compound & space group & system & functional & remark & result & observed \\
\hline
Mn5Ge & - & (100) thin film, about 7 Å thick, with Cu for the outermost Mn & DFT-HSE06 & - & net magnetic moment μ 1.85 μB per atom & - \\
Cs3RbBr4F4 & Amm2 & - & DFT-PBEsol & - & ⟨ε_∞⟩ 2.953; static refractive index n(0) averaged over directions 1.718 & - \\
SrLaGaO4 & I4mm & (100) surface, 9.6 Å film & DFT-HSE06 & - & conduction band minimum below the vacuum level 1.37 eV & - \\
YMn2Al2C & P4/mmm & Va_{Al}[0] defect, 24-atom cell, from the pure elements & DFT-HSE06 & doubtful: it includes the strain energy of another functional's geometry & ΔE_f -0.82 eV & - \\
IrRh3 & Pmmm & Rh_{Ir}[0] defect, 32-atom cell, Ir-rich & DFT-PBEsol & - & ΔE_f 0.07 eV & - \\
HfCl2Br2 & P2/c & S_{Br} defect, 1 in 12 & rVV10 & - & substitution energy 2.25 eV & - \\
rock-salt zirconium carbide & - & S_{C} defect, 1 in 16 & DFT-r2SCAN & doubtful & substitution energy -1.44 eV & - \\
Ga7P4As3 & Imm2 & Al substituting for Ga (next to 3 As and 1 P), 1 in 14 & HISS & - & calculated maximum bandgap in the neighbourhood of the Fermi energy 2.205 eV; calculated occupied-unoccupied gap 2.205 eV & - \\
UCu2P2O10 & C2/m & Cl_{O} defect (site 4 of 4), 1 in 20 & PBEsol+SOC & doubtful: the moment doesn't fit the electron count, so bands are partly filled on this k-mesh & net spin magnetization integrated over the cell 0.664 μ_B; largest local spin magnetic moment μ_spin 0.529 μ_B; magnitude of the largest atomic orbital magnetic moment 0.042 μ_B & - \\
(100) ScMnPt2 surface & I4/mmm & 6.1 Å film & DFT-HSE06 & - & calculated band-gap energy 0.00 eV & - \\
(001) dihafnium nitride surface & Pnnm & 6.4 Å film & LDA+SOC & - & E_vac − E_F 3.59 eV & - \\
(110) CsBaIrH6 surface & F-43m & 11.7 Å film & DFT-HSE06 & - & conduction band minimum below the vacuum level 1.06 eV & - \\
(10-10) NbV2 surface & P63/mmc & 13.1 Å film & WC & - & density of electronic states g(E) within roughly 0.2 eV on either side of the Fermi level 1.095 states/eV per atom & - \\
gold(I) iodide & Fddd & Br_{I} defect, 1 in 16 & DFT-HSE06 & - & calculated maximum bandgap in the neighbourhood of the Fermi energy 2.694 eV; calculated occupied-unoccupied gap 2.694 eV & - \\
Cs2PtSSe & Imm2 & S_{Se}[0] defect, 35-atom cell & DFT-HSE06 & - & calculated maximum bandgap in the neighbourhood of the Fermi energy 2.194 eV; calculated occupied-unoccupied gap 2.194 eV & - \\
BaSr2O3 & Immm & - & r2SCAN-L & doubtful & hole conductivity effective mass (directional harmonic mean) 1.019 m_0 & - \\
(110) Ti2RuNi2Al5 surface & P4/mmm & 4.1 Å film & DFT-HSE06 & - & density of electronic states g(E) within roughly 0.2 eV on either side of the Fermi level 0.312 states/eV per atom; spin polarization P close to the Fermi level -16.41 %; largest local spin magnetic moment μ_spin 0.863 μ_B & - \\
(101) Cs2SnBr4I2 surface & I4/mmm & 12.8 Å film & DFT-PBEsol & - & conduction band minimum below the vacuum level 4.92 eV & - \\
(110) MgCoAs surface & Pnma & 6.7 Å film & DFT-r2SCAN & doubtful & net magnetic moment μ 0.25 μB per atom & - \\
(11-20) VGaO2 surface & R-3m & 5.5 Å film & DFT-HSE06 & - & calculated band-gap energy 0.00 eV & - \\
Cu2NiAl3 & P4/mmm & - & DFT-r2SCAN & - & ρ_calc 5.925 g/cm^3; avg. NN distance r_NN 2.512 angstrom & - \\
(111) L12 MnPd3 surface & - & 4.4 Å film & DFT-PBEsol & - & net magnetic moment μ 1.20 μB per atom & - \\
(110) CaZrIr2 surface & P4/mmm & 11.4 Å film & r2SCAN+SOC & - & surface energy σ 1.72 J m⁻² & - \\
(100) YFe2Ge2 surface & I4/mmm & 3.9 Å film & HISS & - & calculated band-gap energy 0.00 eV & bulk YFe2Ge2 (I4/mmm): band gap 0 eV (a metal, no gap) \\